{"compound": "Ti4MoCo5", "space_group": "P4/mmm", "method": "r²SCAN", "formation energy [eV per atom]": -0.29}
{"compound": "C₁₀H₁₁ClO₂", "space_group": "P1̄, triclinic", "method": "r2SCAN+rVV10", "shear modulus [GPa]": 5.6, "Young's modulus [GPa]": 14.8, "Poisson ratio": 0.31, "density [g/cm³]": 1.50, "hydrostatic bulk modulus [GPa]": 11.8, "universal anisotropy index": 3.9}
{"compound": "B₄Fe₃O₁₂Pu", "space_group": "C2, monoclinic", "method": "r2SCAN+U", "energy above hull [meV/atom]": 20, "density [g/cm³]": 5.27}
{"compound": "chalcopyrite BeP₂Sn", "method": "r²SCAN", "field gradient Vzz (Be) [×10²¹ V/m²]": -0.059, "field gradient's asymmetry (Be)": 0.00, "quadrupole coupling size (Be) [MHz]": 0.076, "highest NQR line (Be) [MHz]": 0.038, "field gradient Vzz (Sn) [×10²¹ V/m²]": 1.45, "field gradient's asymmetry (Sn)": 0.00}
{"compound": "AlLa₂Li₃Sn₄", "space_group": "P4̄m2, tetragonal", "method": "r²SCAN", "field gradient Vzz (La) [×10²¹ V/m²]": 4.61, "field gradient's asymmetry (La)": 0.85, "quadrupole coupling size (La) [MHz]": 23.0, "highest NQR line (La) [MHz]": 4.54, "field gradient Vzz (Al) [×10²¹ V/m²]": -0.19, "field gradient's asymmetry (Al)": 0.00}
{"compound": "Al₄PdRh₃", "space_group": "P4/mmm, tetragonal", "method": "r²SCAN", "unscreened plasma energy of free electrons [eV]": 4.77, "least unscreened plasma energy over polarisations [eV]": 4.40, "lowest plasmon [eV]": 19.82, "plasmonic quality −ε1/ε2 at 633 nm": 0.36, "sunlight absorbed by an opaque piece [%]": 41, "daylight through a 10 nm film [%]": 40}
{"compound": "Ba₃Pd", "space_group": "Pnma, orthorhombic", "method": "r²SCAN", "volume [Å³ per atom]": 46.3}
{"compound": "AlGaPdRu", "space_group": "Pmmm, orthorhombic", "method": "r²SCAN", "electrons per atom (filled shells, Ru 4d)": 7.6, "band centre from the Fermi level (filled shells, Ru 4d) [eV]": -2.76, "electrons per atom (filled shells, Pd 4d)": 9.3, "band centre from the Fermi level (filled shells, Pd 4d) [eV]": -4.47, "electrons per atom (filled shells, Ga 4s)": 1.0, "band centre from the Fermi level (filled shells, Ga 4s) [eV]": -8.33}
{"compound": "Ga₃LaZn", "space_group": "I4mm, tetragonal", "method": "r²SCAN", "field gradient Vzz (La) [×10²¹ V/m²]": 4.55, "field gradient's asymmetry (La)": 0.00, "quadrupole coupling size (La) [MHz]": 22.7, "highest NQR line (La) [MHz]": 4.86, "field gradient Vzz (Zn) [×10²¹ V/m²]": -0.37, "field gradient's asymmetry (Zn)": 0.00}
{"compound": "CuF₆Pb", "space_group": "P1̄, triclinic", "method": "r²SCAN", "elastic constant (C44) [GPa]": 30.6, "elastic constant (C55) [GPa]": 40.7, "elastic constant (C66) [GPa]": 23.9, "elastic constant (C14) [GPa]": 15.4, "elastic constant (C15) [GPa]": 5.8, "elastic constant (C16) [GPa]": 4.9}
{"compound": "BaCuSn₂Zn", "space_group": "I4̄m2, tetragonal", "method": "r²SCAN", "states at the Fermi level per eV per atom of its element (Ba 5d)": 0.39, "states at the Fermi level per eV per atom of its element (Cu 3d)": 0.12, "states at the Fermi level per eV per atom of its element (Zn 3d)": 0.011, "states at the Fermi level per eV per atom of its element (Sn 5s)": 0.027, "states at the Fermi level per eV per atom of its element (Sn 5p)": 0.44}
{"compound": "GeMn₃Rh₄", "space_group": "I4/mmm, tetragonal", "method": "r²SCAN", "reflectance (450 nm) [%]": 46, "reflectance (550 nm) [%]": 49, "reflectance (633 nm) [%]": 52, "reflectance (650 nm) [%]": 53}
{"compound": "AsCa₂Pt₄Si₃", "space_group": "P4̄m2, tetragonal", "method": "r²SCAN", "electrons per atom (filled shells, As 4p)": 3.7, "band centre from the Fermi level (filled shells, As 4p) [eV]": -4.70}
{"compound": "Mg5Rh4Au", "space_group": "P4/mmm", "method": "r²SCAN", "resistivity times mean free path along worst axis [×10⁻¹⁶ Ω m²]": 13.9}
{"compound": "Al₈Ca₃Mg", "space_group": "R3m, rhombohedral", "method": "r²SCAN", "mean Bader charge (Ca) [e]": 1.26, "mean Bader charge (Mg) [e]": 1.49, "mean Bader charge (Al) [e]": -0.66}
{"compound": "Co₅Cr₃", "space_group": "Cmmm, orthorhombic", "method": "r²SCAN", "magnetic moment [μB per atom]": 0.57}
{"compound": "RuTm₃", "space_group": "Pnma, orthorhombic", "method": "r²SCAN", "colour CIELAB (L*)": 77, "colour CIELAB (a*)": 0.00, "colour CIELAB (b*)": 0.00, "colour CIELAB (C*)": 0.00}
{"compound": "C₁₅H₉NO₆", "space_group": "P1̄, triclinic", "method": "HSE", "calculated band gap [eV]": 2.57}
{"compound": "NiPd3Sb12", "space_group": "R-3", "method": "r2SCAN+rVV10", "quadrupole coupling size (Pd) [MHz]": 16.1, "highest NQR line (Pd) [MHz]": 4.57}
{"compound": "CoHfIr", "space_group": "Imma, orthorhombic", "method": "r²SCAN", "electrons per atom (filled shells, Hf 5d)": 3.1, "band centre from the Fermi level (filled shells, Hf 5d) [eV]": -2.99, "electrons per atom (filled shells, Co 3d)": 7.7, "band centre from the Fermi level (filled shells, Co 3d) [eV]": -2.79, "electrons per atom (filled shells, Ir 5d)": 7.9, "band centre from the Fermi level (filled shells, Ir 5d) [eV]": -3.70}
{"compound": "LiCePO", "space_group": "P4/nmm", "method": "r2SCAN shifted to the HSE06 gap", "refractive index at 589 nm (across c)": 2.07, "refractive index at 589 nm (along c)": 2.32}
{"compound": "BaPd₄Si₂Sr", "space_group": "P6̄m2, hexagonal", "method": "r²SCAN", "formation energy [eV per atom]": -0.72}
{"compound": "CoMn₂O₆Ti", "space_group": "R3, rhombohedral", "method": "r2SCAN+U", "magnetisation [T]": 0.56}
{"compound": "BaMoN₄Zr", "space_group": "P2₁/m, monoclinic", "method": "r2SCAN shifted to the HSE06 gap", "refractive index at long wavelengths": 2.53, "electronic permittivity": 6.42, "refractive index at 589 nm": 2.70, "birefringence at long wavelengths": 0.241, "birefringence at 589 nm": 0.260, "onset of direct absorption at 1 per μm [eV]": 2.71}
{"compound": "Ba₂DyO₆Sb", "space_group": "Fm3̄m, cubic", "method": "HSE", "remark": "4f levels left out", "calculated least direct gap [eV]": 5.64, "calculated band gap with spin-orbit coupling [eV]": 5.63, "calculated least direct gap with spin-orbit coupling [eV]": 5.63, "experiment": "band gap = 4.52 eV (UV-Vis reflectance)"}
{"compound": "Hg₂InRbS₄", "space_group": "I222, orthorhombic", "method": "r2SCAN+rVV10", "electron effective mass [electron masses]": 0.31}
{"compound": "Cl₂F₄HfK₂", "space_group": "C2/m, monoclinic", "method": "r²SCAN", "formation energy [eV per atom]": -3.21}
{"compound": "MnU₆", "space_group": "I4/mcm, tetragonal", "method": "r²SCAN", "resistivity times mean free path along worst axis [×10⁻¹⁶ Ω m²]": 17.2, "spin polarisation of current [%]": -15}
{"compound": "CoF₆Li₂Na", "space_group": "P1, triclinic", "method": "r2SCAN+U", "largest spin moment within a sphere [μB]": 3.13}
{"compound": "NbRuP", "space_group": "Pnma", "method": "r²SCAN", "colour CIELAB (L*)": 80, "colour CIELAB (a*)": 0.00, "colour CIELAB (b*)": 0.00, "colour CIELAB (C*)": 0.00}
{"compound": "Ca₆Ni₂Sn", "space_group": "Immm, orthorhombic", "method": "r²SCAN", "absorption of a small sphere in water (400 to 700 nm) [μm²/μm³]": 23, "absorption of a small sphere in water (700 to 1350 nm) [μm²/μm³]": 7.7}
{"compound": "Na6HgCl8", "space_group": "Fm-3m", "method": "r²SCAN", "nearest neighbours (Hg–Cl) [Å]": 2.70, "nearest neighbours (Na–Cl) [Å]": 2.81}